PBEsol gives a neutral In vacancy in Sc2InN3 (I4/mmm) (30-atom cell) a computed widest gap near the Fermi level of 0.536 eV and a computed gap between filled and empty levels of 0.000 eV. PBE0@PBE gives a selenium substitutional on sulfur (site 1 of 3) in monoclinic ordered Bi2S1.5Te1.5 (Cm) (1 of 9 replaced) a computed widest gap near the Fermi level of 1.045 eV and a computed gap between filled and empty levels of 1.045 eV. Experimentally, undoped Bi2S1.5Te1.5 (alloy, R-3m) has a band gap of 0.2 eV (ARPES at 10-80 K). PBEsol gives a neutral lead-on-cadmium antisite defect (next to 6 Te) in monoclinic Pb3Cd2S3Te2 (Cm) (30-atom simulation cell) a computed widest gap near the Fermi level of 0.651 eV and a computed gap between filled and empty levels of 0.651 eV. revPBE predicts that a neutral vacancy on the carbon sublattice (site 3 of 6) in trigonal HfSiC2 (P3m1) (36-atom simulation cell) has a computed widest gap near the Fermi level of 0.720 eV and a computed gap between filled and empty levels of 0.000 eV. PBE gives a neutral vacancy on the oxygen sublattice (next to 1 V) in tetragonal AlHf2VO8 (I-4) (24-atom simulation cell) a computed widest gap near the Fermi level of 1.023 eV and a computed gap between filled and empty levels of 0.000 eV. PBEsol predicts that a neutral B vacancy in KBBF (KBe2BO3F2) (R32) (36-atom cell) has a computed widest gap near the Fermi level of 4.750 eV and a computed gap between filled and empty levels of 0.000 eV. Experimentally, undoped KBe2BO3F2 (R32) has an optical gap of 8.43 eV (UV absorption edge). HSE06 predicts that Li6SbAs (R-3m) has a computed widest gap near the Fermi level of 1.408 eV and a computed gap between filled and empty levels of 1.408 eV. PBE predicts that a neutral As vacancy (site 2 of 3) in Ga5P2As3 (Cm) (30-atom cell) (remark: doubtful) has a computed widest gap near the Fermi level of 0.318 eV. Measurements on undoped GaAs0.6P0.4 (alloy, F-43m) find a band gap of 1.91 eV (300 K). r2SCAN predicts that monoclinic ordered Ge0.2Si0.8 (Cm) has a computed widest gap near the Fermi level of 0.769 eV and a computed gap between filled and empty levels of 0.769 eV. Experiment gives Ge0.2Si0.8 (alloy, amorphous) an optical gap of 1.62 eV (film, hydrogenated (a-Si1-xGex:H), glow discharge). PBE+D3(BJ) gives a neutral selenium-on-gallium antisite defect (next to 1 Ga and 3 Te) in trigonal ordered GaTe0.5Se0.5 (P-3m1) (32-atom simulation cell) a computed widest gap near the Fermi level of 0.295 eV and a computed gap between filled and empty levels of 0.000 eV. In experiments on GaTe0.5Se0.5 (alloy, monoclinic, C2/m), the band gap is 1.8 eV (nanostructure, photoluminescence). rVV10 predicts that a neutral Te vacancy (site 1 of 5) in Bi2Sb2STe5 (Cm) (30-atom cell) has a computed widest gap near the Fermi level of 0.234 eV and a computed gap between filled and empty levels of 0.234 eV. PBE0@PBE predicts that monoclinic MgCdZn4O6 (P2/m) has a computed widest gap near the Fermi level of 3.069 eV and a computed gap between filled and empty levels of 3.069 eV. HSE06 gives tetragonal lithium hydride (I4/mmm) (biaxially strained by -1% in the (001) plane) a computed widest gap near the Fermi level of 3.811 eV and a computed gap between filled and empty levels of 3.811 eV. PBE predicts that orthorhombic ordered Mg0.5Zn0.5O (Pmn21) has a computed widest gap near the Fermi level of 1.793 eV and a computed gap between filled and empty levels of 1.793 eV. Experimentally, Mg0.5Zn0.5O (alloy) has a band gap of 4.5 eV (film, metastable solid solution). r2SCAN gives a neutral selenium-on-sulfur antisite defect (site 3 of 3) in monoclinic HgZn4S3Se2 (Cm) (30-atom simulation cell) a computed widest gap near the Fermi level of 0.756 eV and a computed gap between filled and empty levels of 0.756 eV. r2SCAN predicts that Ga substituting for Mg (site 2 of 2) in CdMg3O4 (P-4m2) (1 in 12) has a computed widest gap near the Fermi level of 1.982 eV and a computed gap between filled and empty levels of 0.000 eV.